DFT results

Crystal & Space group & Case & measured & Theory & Remark & Result \\
\hline
Mg5CdPt4Au2 & I4/mmm & under an applied pressure of 15 GPa & - & DFT (LDA) & - & V/N 14 Å³/atom \\
Ta4N2PAs & P-6m2 & - & - & DFT-PBEsol & - & calculated bandgap energy 0.0 eV \\
TiMoSe4 & P-6m2 & - & - & BEEF-vdW & - & frequency of the lowest Γ-point optical mode (negative values denote imaginary frequencies) 11.58 cm⁻¹ \\
PtPb2 & Fm-3m & - & - & PET-MAD-S 1.6 (machine-learned potential) & without LO-TO splitting & ω_max(Γ) 102 cm⁻¹ \\
Ca3PBr3 & Pm-3m & - & - & PBEsol+D3(BJ)-ATM & - & frequency of the lowest Γ-point optical mode (negative values denote imaginary frequencies) 34.37 cm⁻¹; ε∞ (isotropic average) 5.326; static refractive index n(0) averaged over directions 2.308; linear birefringence (e-ray index minus o-ray index) 0.000 \\
Co2Si & P-62m & - & Co2Si (α (orthorhombic), Pnma): density 7.42 g/cm³ & DFT-r2SCAN & - & density 7.305 g/cm³; ⟨dNN⟩ 2.259 Å; unit cell dimension a 5.773 Å; cell length c 3.448 Å; mean first-shell distance at the Co site 2.471 Å \\
SnHgSeTe & P6_3mc & - & - & r²SCAN+rVV10 & - & formation energy -0.2 eV atom⁻¹ \\
AuGeBi & P3m1 & - & - & DFT-PBEsol & - & electronic density of states near the Fermi level (within about 0.2 eV) 0.457 states/eV per atom; average vF 10.94 10⁵ m/s; second-order elastic constant C11 73.13 GPa; second-order elastic constant C12 49.56 GPa; second-order elastic constant C13 64.63 GPa; second-order elastic constant C33 77.98 GPa \\
PdAlSb & F-43m & - & - & optPBE-vdW & - & formation energy -0.4 eV atom⁻¹ \\
AlPOTeSe2 & P1 & - & - & r²SCAN+D3(BJ)-ATM & without LO-TO splitting & ω_max(Γ) 958 cm⁻¹ \\
ZrTa3Al2C2 & P3m1 & - & - & DFT-r2SCAN & - & electronic density of states near the Fermi level (within about 0.2 eV) 0.323 states/eV per atom \\
Sc2ZrPdPt2 & C2/c & (001) plane strained biaxially by -1% & - & DFT-PBEsol & - & V/N 18 Å³/atom \\
ScGaCO & P63mc & - & - & DFT-PBEsol & - & total (electronic + ionic) dielectric constant 23 \\
Ca4PbTe5 & I4/mmm & at 1 GPa & - & DFT-PBEsol & without LO-TO splitting & ω_max(Γ) 191 cm⁻¹ \\
Mg2AsN3 & Cmc2_1 & - & - & DFT (LDA) & - & effective mass of electrons 0.29 m0 \\
Zr2InMg & P4/mmm & at the lattice parameters of Zr2InAl & - & DFT-PBEsol & - & ρph(300 K) in the ab plane 22.69 uOhm cm; phonon resistivity ρph parallel to c at T = 300 K 73.90 uOhm cm; electron-phonon interaction constant lambda 0.488; electronic mean free path at T = 300 K 4.641 nm \\
Cs5K3S2Se2 & Cm & - & - & DFT-PBEsol & - & calculated Eg^dir 2.078 eV \\
CdCu2SnTe3Se & Cm & - & - & DFT-HSE06 & - & calculated bandgap energy 0.7 eV \\
Sr3W2O9 & R-3m & - & - & DFT (LDA) & - & calculated bandgap energy 2.4 eV \\
K2SeSO5 & P1 & - & - & DFT-r2SCAN & without LO-TO splitting & ω_max(Γ) 1115 cm⁻¹ \\
HfCuRhIn & F-43m & - & - & WC & - & V/N 16 Å³/atom \\
CaPtCN & P4/nmm & - & - & DFT-HSE06 & - & electronic density of states near the Fermi level (within about 0.2 eV) 0.170 states/eV per atom \\
Heusler TiCo2Ge & - & (110) plane strained biaxially by +1% & unstrained TiCo2Ge (Fm-3m): saturation moment per atom 0.4975 μB (polycrystal, 2 K, SQUID-VSM saturation magnetization) & SCAN & - & net spin moment 0.5 Bohr magnetons per atom \\
Ti2MoRu9 & P-3m1 & - & - & PET-MAD-S 1.6 (machine-learned potential) & - & V/N 14 Å³/atom \\